* ScHfReIr7 (Amm2): r²SCAN D_calc 19.26 g cm⁻³, decomposition energy (negative if stable) 50 meV atom⁻¹, cohesive energy 7.40 eV/atom, DOS at the Fermi level 0.46 per eV per atom
* BiSnO2Br (P4/mmm): r2SCAN+rVV10 magnetization M 0.00 μ_B/atom
* RbI2Cl (P4/mmm): rev-vdW-DF2 heat of formation -0.98 eV/atom
* BeGaAsTe (P3m1): r2SCAN+rVV10 magnetization M 0.00 μ_B/atom
* Nb4Pd5Sn5 (I-4): r²SCAN D_calc 8.34 g cm⁻³, decomposition energy (negative if stable) 105 meV atom⁻¹, cohesive energy 4.77 eV/atom
* LaMnNi4 (P6222): r²SCAN atomic volume 14.8 Å3/atom
* BaRh2SnGe (I4mm): r²SCAN D_calc 7.74 g cm⁻³, cohesive energy 4.75 eV/atom, DOS at the Fermi level 0.25 per eV per atom
* Ta5Ni4As4 (I4/m): r²SCAN incompressibility 212 GPa
* MoRhGe (P-62m): r²SCAN D_calc 10.11 g cm⁻³, cohesive energy 5.20 eV/atom, DOS at the Fermi level 0.158 per eV per atom
* Li2MoF5 (C2/m): r2SCAN+U theoretical minimum direct band gap 4.61 eV
* K3TaTe4 (I-43m): PBE theoretical minimum direct band gap 1.26 eV
* Be2SiS4 (I-42m): r²SCAN magnetization M 0.00 μ_B/atom
* Mg5TeSe3S (P1): r2SCAN+rVV10 heat of formation -1.39 eV/atom
* rutile FeF2 (P42/mnm): PBE magnetization M 0.00 μ_B/atom [experiment: FeF2 (amorphous): saturation moment per atom = 1.3 μB (film, approximate; saturated at high field, below 21 K, magnetization)]
* La2MnGaO6 (P21/c): PBE magnetization M 0.00 μ_B/atom
* Rb2Co2O5 (C2/m): r2SCAN+rVV10 maximum local magnetic moment 2.61 μ_B, spontaneous magnetization 0.00 T, energy of the lowest non-ferromagnetic order relative to the ferromagnetic state -196 meV per magnetic atom
* MnFe3VO8 (Cm): r²SCAN D_calc 4.63 g cm⁻³, decomposition energy (negative if stable) 137 meV atom⁻¹, cohesive energy 5.29 eV/atom
* GeSbI2 (P-3m1): r2SCAN+rVV10 heat of formation -0.21 eV/atom
* ScVO(BO3) (Pnma): r²SCAN heat of formation -2.96 eV/atom
* ZnCrWO7 (P21): r²SCAN incompressibility 23 GPa
* Nb4Co8Al3Si (P4/mmm): r²SCAN heat of formation -0.45 eV/atom
* Sr2MnGaO5 (Ima2): PBE heat of formation -2.30 eV/atom
* La2TmMg (Fm-3m): PBE (remark: 4f moments left out) magnetization M 0.00 μ_B/atom
* NaB2CO5 (P1): r²SCAN heat of formation -2.13 eV/atom
* Lu4W3Mo3O24 (P1): r²SCAN D_calc 7.24 g cm⁻³, decomposition energy (negative if stable) 1 meV atom⁻¹, cohesive energy 6.48 eV/atom
* LiSrCrF6 (P-31c): r2SCAN+U (remark: the magnetic order is undecided) magnetization M 0.33 μ_B/atom
* TmBO3 (R-3c): PBE D_calc 6.51 g cm⁻³, decomposition energy (negative if stable) 18 meV atom⁻¹
* Ca2LuRuO6 (P21/c): r²SCAN atomic volume 12.4 Å3/atom
* Mg3Au (P213): r²SCAN atomic volume 21.8 Å3/atom [experiment: Mg3Au (P-3c1): volume = 19.73 Å³/atom (diffraction)]
* cotunnite-type EuCl2: r²SCAN maximum local magnetic moment 6.89 μ_B, spontaneous magnetization 1.08 T, energy of the lowest non-ferromagnetic order relative to the ferromagnetic state 2 meV per magnetic atom
* KFe2F6 (P4/mmm): r2SCAN+U maximum local magnetic moment 3.83 μ_B, spontaneous magnetization 0.00 T, absolute value of the spin polarization at E_F 0.0 %, energy of the lowest non-ferromagnetic order relative to the ferromagnetic state -46 meV per magnetic atom
* Rb7V2F11 (Cmmm): r2SCAN+U magnetization M 0.00 μ_B/atom